Calculated properties

CaMg2P2O8 [P-3], on the lattice of SrMg2P2O8
functional: r²SCAN
remark: without LO-TO splitting
highest-frequency Γ mode without LO–TO splitting: 1160 1/cm

GaAl2P3 [C222]
functional: r²SCAN
remark: without LO-TO splitting
highest-frequency Γ mode without LO–TO splitting: 455 1/cm

CaGa2S2Se2 [Cccm]
functional: HSE06
remark: without LO-TO splitting
highest-frequency Γ mode without LO–TO splitting: 386 1/cm

Ti2SSe2Te [P3m1]
functional: rVV10
remark: without LO-TO splitting
highest-frequency Γ mode without LO–TO splitting: 321 1/cm

TiPdCuGa [F-43m]
functional: HSE12s
remark: without LO-TO splitting
highest-frequency Γ mode without LO–TO splitting: 240 1/cm

InSnTe [R-3m]
functional: rVV10
remark: without LO-TO splitting
highest-frequency Γ mode without LO–TO splitting: 189 1/cm

Al3B3As4Sb2 [P3m1], +1.5% biaxial strain in the (0001) plane
functional: SG4
remark: without LO-TO splitting
highest-frequency Γ mode without LO–TO splitting: 609 1/cm

Zn6S3Se2Te [P31m]
functional: Stillinger-Weber (force field)
remark: without LO-TO splitting
highest-frequency Γ mode without LO–TO splitting: 436 1/cm

GeO2 [Ima2], +2% uniaxial strain along [100]
functional: r²SCAN
remark: without LO-TO splitting
highest-frequency Γ mode without LO–TO splitting: 991 1/cm
experiment: unstrained GeO2 (rutile-type, P42/mnm): highest zone-centre phonon 873 cm⁻¹ (300 K, micro-Raman spectroscopy)

HfVB2 [Amm2]
functional: PBEsol
remark: without LO-TO splitting
highest-frequency Γ mode without LO–TO splitting: 775 1/cm

Mg2HfO4 [Pbam]
functional: PBEsol
remark: without LO-TO splitting
highest-frequency Γ mode without LO–TO splitting: 717 1/cm

GaPSSe3 [P1]
functional: PBE0
remark: without LO-TO splitting
highest-frequency Γ mode without LO–TO splitting: 527 1/cm

Cr3Ge [Pm-3n], -3% biaxial strain in the (111) plane
functional: PBEsol
remark: without LO-TO splitting
highest-frequency Γ mode without LO–TO splitting: 357 1/cm

K2CuIrH6 [P-3m1]
functional: rev-vdW-DF2
remark: without LO-TO splitting
highest-frequency Γ mode without LO–TO splitting: 1918 1/cm

WMoPt2 [Pmm2]
functional: PET-OMAD-S (machine-learned potential)
remark: without LO-TO splitting
highest-frequency Γ mode without LO–TO splitting: 213 1/cm

SrPbF6 [R-3m], on the lattice of SrGeF6
functional: LDA+U
remark: without LO-TO splitting
highest-frequency Γ mode without LO–TO splitting: 693 1/cm

ordered Mg0.5Hg0.5Te [P-4m2], -0.5% biaxial strain in the (001) plane
functional: PBEsol
remark: without LO-TO splitting
highest-frequency Γ mode without LO–TO splitting: 252 1/cm

Ba2LaZrO6 [C2/m], -2.4% uniaxial strain along [010], other dimensions held
functional: MACE-MPA-0 (machine-learned potential)
remark: without LO-TO splitting
highest-frequency Γ mode without LO–TO splitting: 644 1/cm

alpha-O [C2/m], at 3 GPa
functional: HSE06+D3
remark: without LO-TO splitting
highest-frequency Γ mode without LO–TO splitting: 1746 1/cm

Mo4Se3 [R-3m]
functional: rVV10
remark: without LO-TO splitting
highest-frequency Γ mode without LO–TO splitting: 327 1/cm

gray As, -2% uniaxial strain along [11-20]
functional: r²SCAN+D3(BJ)
remark: without LO-TO splitting
highest-frequency Γ mode without LO–TO splitting: 264 1/cm
experiment: unstrained As (R-3m): highest zone-centre phonon 257 cm⁻¹ (A1g mode, crystalline As, Raman spectroscopy)

BaHfP2O8 [P-3m1]
functional: MACE-MPA-0 (machine-learned potential)
remark: without LO-TO splitting
highest-frequency Γ mode without LO–TO splitting: 1145 1/cm

CsGeTeS2 [P1]
functional: r²SCAN
remark: without LO-TO splitting
highest-frequency Γ mode without LO–TO splitting: 481 1/cm

Ta2O5 [C2/m], +2% biaxial strain in the (100) plane, other dimensions held
functional: PBEsol
remark: without LO-TO splitting
highest-frequency Γ mode without LO–TO splitting: 942 1/cm

SrZn2AlSi [Imm2]
functional: PET-OMat-S (machine-learned potential)
remark: without LO-TO splitting
highest-frequency Γ mode without LO–TO splitting: 318 1/cm

BeCdSe2 [Pmn21]
functional: PET-MAD-S 1.6 (machine-learned potential)
remark: without LO-TO splitting
highest-frequency Γ mode without LO–TO splitting: 511 1/cm

Cr2FeCoAl8 [I4/mmm]
functional: PET-OMat-S (machine-learned potential)
remark: not the ground state; without LO-TO splitting
highest-frequency Γ mode without LO–TO splitting: 409 1/cm

ordered CdSe0.125Te0.875 [P-42m]
functional: PET-MAD-S 1.6 (machine-learned potential)
remark: without LO-TO splitting
highest-frequency Γ mode without LO–TO splitting: 166 1/cm

TiPt5 [Cmmm]
functional: r²SCAN
remark: without LO-TO splitting
highest-frequency Γ mode without LO–TO splitting: 226 1/cm

CsBrI2 [R-3m]
functional: PET-MAD-S 1.6 (machine-learned potential)
remark: without LO-TO splitting
highest-frequency Γ mode without LO–TO splitting: 132 1/cm

Cd2Pb2SeS3 [C2], on the lattice of Cd2Hg2SeS3
functional: HSE06
remark: without LO-TO splitting
highest-frequency Γ mode without LO–TO splitting: 343 1/cm

LuInNb2O8 [Cm]
functional: HSE06
remark: without LO-TO splitting
highest-frequency Γ mode without LO–TO splitting: 897 1/cm